First-principles data

When Ga3Al2B3N8 in Pmm2, No. 25 is calculated with PBE+D3(BJ), the electron effective mass is 0.39 m0. When ordered Hf0.5Ti0.5GeO4 in C2/m, No. 12 (+2% biaxial strain in the (010) plane) is calculated with PBEsol, the theoretical direct band gap is 1.414 eV. When Co2RhNiP2 in P-62m, No. 189 (+2% uniaxial strain along [0001]) is calculated with PBEsol, the maximum site-projected spin moment is 0.533 μB. When TaNbO5 in Pmn21, No. 31 (+0.5% uniaxial strain along [010]) is calculated with LDA, the longest Nb bond length in the first coordination shell is 2.193 angstrom and the mean lateral strain ε_lat is -0.096 %. We ran HSE06@PBE on SnSi5C6 in P3m1, No. 156 (-3% uniaxial strain along [1-100], other dimensions held) and found that its theoretical direct band gap is 3.251 eV. We ran LAK on ZrSiC2 in P3m1, No. 156 and found that its average volume per atom is 14 Å³ per atom. We ran PBEsol on Cu3PS4 in Pm, No. 6 (+0.8% biaxial strain in the (001) plane) (remark: doubtful) and found that its mean in-plane stress σ∥ (positive = tensile) is 1.390 GPa. We ran PBEsol on a sheet of WSO6 and found that its electronic DOS g(EF) is 0.158 states/eV per atom. When Au3In3N2As2 in P4mm is calculated with PET-MAD-S 1.6 (machine-learned potential), the average volume per atom is 20 Å³ per atom. We ran LDA on PdPt2Ni in Pmmm, No. 47 (-2.4% uniaxial strain along [010]) and found that its density of states N(E) averaged over approximately EF ± 0.2 eV is 1.751 states/eV per atom, its mean magnitude of the group velocity on the Fermi surface is 2.781 10⁵ m/s and its maximum site-projected spin moment is 0.000 μB. We ran r2SCAN on ThCr2Si2-type LaCo2P2 and found that its electronic DOS g(EF) is 0.593 states/eV per atom, its electron spin polarization in an energy window around EF is 30.14 % and its maximum site-projected spin moment is 0.641 μB. Experimentally, it has an ordered moment of 0.46 μB (single crystal, for Co, 2 K, spontaneous magnetisation per Co). We ran rev-vdW-DF2 on WAsI in Pm, No. 6 (-3% biaxial strain in the (001) plane) and found that its theoretical band-gap energy is 0.0 eV. When ordered In0.5Ga0.5 in C2/m, No. 12 is calculated with PBE, the density of states N(E) averaged over approximately EF ± 0.2 eV is 0.422 states/eV per atom and the mean magnitude of the group velocity on the Fermi surface is 13.53 10⁵ m/s. When PbTiTe3 in Amm2 is calculated with MS2 (remark: doubtful), the density of states N(E) averaged over approximately EF ± 0.2 eV is 0.429 states/eV per atom. When TiNbMo2N4 in Cm, No. 8 (at 3 GPa) is calculated with PBEsol, the average volume per atom is 10 Å³ per atom. When zincblende CdS (+3% biaxial strain in the (111) plane) is calculated with Stillinger-Weber (force field), the average volume per atom is 26 Å³ per atom. In the lab, unstrained CdS (F-43m) shows a volume of 24.81 Å³/atom (diffraction).